Mo3Na2Te3O16 [C2, monoclinic] by r2SCANh → computed direct band gap 3.69 eV, computed band gap in the presence of spin-orbit coupling 3.58 eV, crystallographic density Dx 4.80 g/cm³, energy relative to competing phases 9 meV atom⁻¹ [expt.: band gap 2.95 eV]
SiAs [P-3m1, trigonal] by HSE06 → computed direct band gap 2.10 eV [expt.: SiAs (C2/m): band gap 1.45 eV (powder, diffuse reflectance)]
Be2B2O5 [Ima2, orthorhombic] by r2SCAN → computed direct band gap 6.31 eV
RbNaO [Cmcm] by HSE06 → computed direct band gap 2.59 eV
Bi2LaNa3 [P-3m1, trigonal] by HSE06 → computed direct band gap 1.12 eV
CuTe2I [P2_1/c, monoclinic] by HSE06 → computed direct band gap 1.62 eV [expt.: optical gap 1.2 eV (single crystal, 298 K, spectral reflectance)]
Ag2BaS2 [P-3m1, trigonal] by HSEsol → computed direct band gap 1.90 eV, crystallographic density Dx 5.98 g/cm³
vaterite-type YBO3 [C2/c] by HSE06 → computed direct band gap 7.20 eV
VNiO3 [P-1, triclinic] by HSE06 → computed direct band gap 2.79 eV
La2S3 [Cmc2_1, orthorhombic] by HSE06 → computed direct band gap 1.99 eV [expt.: La2S3 (γ, Th3P4-defect structure, I-43d): optical gap 2.8 eV]
PaRbSe3 [Pm-3m, cubic] by HSE06 → computed direct band gap 1.57 eV
LuTaO4 [P21/c], no spin by r2SCAN → computed direct band gap 4.14 eV
TaRbF6 [R-3, rhombohedral] by HSE06 → computed direct band gap 8.67 eV
Sr2MgUO6 [I4/m] by PBE → computed direct band gap 2.16 eV
Al3O3N [Ima2] by HSE06 → computed direct band gap 4.73 eV
NaLu2NbO6 [Pnnm] by HSE06 → computed direct band gap 4.93 eV
Bi2LaO4Cl [P4/mmm, tetragonal] by HSE06 → computed direct band gap 2.76 eV [expt.: Bi2LaO4Cl (P21/c): band gap 2.79 eV (powder, optical absorption edge)]
BeCN2 [R3m] by HSE06+D3 → computed direct band gap 6.18 eV, crystallographic density Dx 2.31 g/cm³
TiCuO3 [P4/nmm, tetragonal] by HSE06 → computed direct band gap 2.06 eV
ordered Cs0.5K0.5TaS3 [P3m1, trigonal] by HSE06 → computed direct band gap 0.89 eV
InKOF2 [P4/mmm, tetragonal] by HSE06 → computed direct band gap 3.86 eV
La2VMoO6 [P21/c] by r2SCAN+U → computed direct band gap 1.48 eV
Ru3As4Te2 [P21/c] by HSE06 → computed direct band gap 1.78 eV
PaCI [Pmmn, orthorhombic] by HSE06 → computed direct band gap 2.20 eV
VIBr [I4_1md, tetragonal] by r2SCAN+U → computed direct band gap 2.93 eV
Sr3Mn2O7H2 [C2, monoclinic] by r2SCAN+U+rVV10 → computed direct band gap 1.79 eV
ZnBe2Se3 [Cmc21] by HSE06 → computed direct band gap 4.10 eV
ZnLuF5 [I-4m2, tetragonal] by HSE06 → computed direct band gap 7.80 eV, crystallographic density Dx 4.56 g/cm³, energy relative to competing phases 47 meV atom⁻¹
SnRhNb [F-43m, cubic] by PBE → computed direct band gap 0.89 eV
ScCuSrS3 [Cmcm, orthorhombic] by HSEsol → computed direct band gap 2.06 eV, crystallographic density Dx 4.17 g/cm³, energy relative to competing phases -44 meV atom⁻¹
AlKSiO4 [I-4, tetragonal] by HSE06 → computed direct band gap 6.44 eV
Rb2KTlF6 [Fm-3m] by HSE06 → computed direct band gap 6.00 eV, crystallographic density Dx 4.30 g/cm³, energy relative to competing phases 27 meV atom⁻¹